First-principles data

Formula; Symmetry; System; lab value; Functional; Result
SrAl2TiO6; Imm2, No. 44; under biaxial strain of -3% in the (010) plane; -; rigid-ion Morse (force field); "energy relative to the unstrained cell 20.92 meV/atom; mean in-plane stress, positive in tension -10.95 GPa"
GeTiO3; Pm-3m; -; -; RPBE; volume 12.0 Å³ per atom
ordered TlGaS0.5Se1.5; P3m1, No. 156; -; -; PBE+D3(BJ); volume 26.5 Å³ per atom
InGa4BN6; P3m1, No. 156; -; -; DFT-PBEsol; hole mass (harmonic mean over directions) 0.571 m_e
Na2LiNbO4; P-6m2, No. 187; -; -; DFT-PBE; volume 13.0 Å³ per atom
Li2NbOsO6; R-3; -; -; DFT-PBEsol; volume 10.4 Å³ per atom
PbFBr; P4/nmm, No. 129; lattice parameters set to PbFCl values; -; LDA+SOC; calculated smallest direct gap 2.209 eV
GeHfO4; P2_1/c, No. 14; -; GeHfO4 (I41/a): volume = 10.34 Å³/atom (diffraction); DFT-PBE; volume 11.2 Å³ per atom
SnI2; -; two-dimensional structure; -; DFT-PBEsol; formation energy -0.70 eV per atom
Li4CuCoO4; P2/m; -; -; r²SCAN+rVV10; largest spin moment on one atom 2.152 μB
MnCoPt; I4mm, No. 107; under biaxial strain of +1% in the (100) plane; -; DFT-PBEsol; net magnetic moment 0.00 μB per atom
Ta2WPtSi4; Pm, No. 6; -; -; DFT (r2SCAN); calculated band gap 0.00 eV